Calculated properties

With r²SCAN, we obtain for CoSnCl5F (space group P1) (at 0.5 GPa) a lowest optical phonon frequency at Γ (imaginary shown as negative) of 87.12 1/cm.

Calculations on Sc3Ag2Zn (space group P4/mmm) with GGA-PBEsol yield a B_0 of 89 GPa.

Calculations on InO (space group I4/mmm) (under 8 GPa) with M06-HF yield a calculated E_g (direct) of 8.540 eV.

Calculations on Zr2S (space group P6_3/mmc) with r²SCAN yield a phonon-limited in-plane resistivity ρ_ab at 300 K of 59.20 μΩ·cm, a phonon-limited resistivity along the c axis at 300 K of 39.60 μΩ·cm, an electron-phonon coupling constant λ of 0.303 and an electron mean free path at 300 K of 5.507 nm.

With r²SCAN, we obtain for MgLiVO4 (space group Cmcm) a static dielectric constant of 8.9. In the lab, it shows a static permittivity of 9.1 (microwave dielectric measurement).

Calculations on NiAu2Zn3 (space group P4/mmm) with HSE yield an atomic volume of 14.6 A^3/atom.

Calculations on ordered Cs0.5K0.5GeF3 (space group Pm) with mBJ (remark: doubtful) yield an orientationally averaged effective hole mass (harmonic average) of 1.808 m₀.

With PET-MAD-S 1.6 (machine-learned potential), we obtain for ordered In0.5Al0.5Sb0.125As0.875 (space group R3m) an elastic stiffness constant C44 of 27.25 GPa, a Voigt-Reuss-Hill Poisson ratio ν_VRH of 0.286, an empirical-model Hv of 4.539 GPa, an isotropic aggregate V_P of 4.577 km/s, a transverse elastic wave velocity in the polycrystal of 2.505 km/s and a Debye temperature Θ_D from the average sound velocity of 279.7 K.

With vdW-DF3-opt2, we obtain for Sc5N4 (space group R-3m) a density of states N(E) averaged over approximately E_F ± 0.2 eV of 0.294 states/eV per atom.

Calculations on InGeSbI6 (space group P312) with AM05 yield a calculated VBM–CBM gap of 1.03 eV.

With optB88-vdW, we obtain for ordered Ba0.5Sr0.5LuSe3 (space group Cm) a calculated E_g (direct) of 2.138 eV.

With GGA-PBEsol, we obtain for Cs2Rb4OTe2 (space group C2/m) a static dielectric constant of 10.8.